First-principles data

orthorhombic C4H6I2N2Zn (Cmcm, no. 63); rVV10; V/N: 17 Å3/atom; vs expt.: volume = 17.37 Å³/atom (220 K, diffraction)
monoclinic In2Ga3P4As (Cm, no. 8), uniaxial [100] strain of -1%; GFN1-xTB (tight binding); V/N: 24 Å3/atom